DFT results

Fe$_5$Ga [Cmmm]
functional: LDA
average DOS within approximately ±0.2 eV of the Fermi level: 0.951 states/eV per atom
spin polarization near the Fermi level: -16.67 %
highest spin magnetic moment among all atomic sites: 2.310 μB

Mg$_6$PbO$_8$ [Fm$\bar{3}$m]
functional: MACE-MPA-0 (machine-learned potential)
remark: without LO-TO splitting
highest-frequency Γ mode without LO–TO splitting: 565 cm⁻¹

CaMgS$_2$O$_8$ [R$\bar{3}$]
functional: PBEsol
mean clamped-ion dielectric constant: 2.872
zero-frequency electronic refractive index (directional average): 1.695
double refraction (n$_e$ − n$_o$): -0.031
minimum optical phonon frequency ω$_{min}$ at the Γ point (imaginary modes negative): 35.35 cm⁻¹

yttrium niobate [I4$_1$/amd], constrained to the YVO$_4$ lattice
functional: SOGGA
mean clamped-ion dielectric constant: 4.201
zero-frequency electronic refractive index (directional average): 2.050
double refraction (n$_e$ − n$_o$): 0.148

ordered BaMg$_{0.75}$Zn$_{0.25}$Ge [I$\bar{4}$2m]
functional: r2SCAN
formation energy from the elements: -0.61 eV atom⁻¹

NaCuHgSiSSe3 [P1]
functional: SevenNet-0 (machine-learned potential)
bulk modulus B: 30 GPa

PdIn$_2$ [I4/mcm]
functional: PBEsol
remark: without LO-TO splitting
highest-frequency Γ mode without LO–TO splitting: 208 cm⁻¹

CuInTeS [Cc]
functional: PET-OMAD-S (machine-learned potential)
bulk modulus B: 58 GPa

Fe$_3$Al$_2$Pb [P$\bar{3}$m1]
functional: PBEsol
remark: without LO-TO splitting
highest-frequency Γ mode without LO–TO splitting: 318 cm⁻¹

ordered Ge$_{0.8}$Sn$_{0.2}$S$_{0.2}$Se$_{0.8}$ [R3m], uniaxial [1$\bar{1}$00] strain of +2.25%, laterally clamped
functional: r2SCAN
minimum optical phonon frequency ω$_{min}$ at the Γ point (imaginary modes negative): 31.26 cm⁻¹

alpha-quartz germanium dioxide, -3% (0001) biaxial strain
functional: SG4
remark: without LO-TO splitting
highest-frequency Γ mode without LO–TO splitting: 901 cm⁻¹
experimental value: unstrained GeO2 (P3121): highest zone-centre phonon = 960 cm⁻¹ (Raman)

LaInAl [P6$_3$/mmc]
functional: PBEsol
Hill-averaged Poisson ratio: 0.211
longitudinal acoustic velocity (polycrystalline average): 4.530 km s⁻¹
S-wave velocity of the polycrystalline material: 2.741 km s⁻¹
θ$_D$ from elastic constants: 307.9 K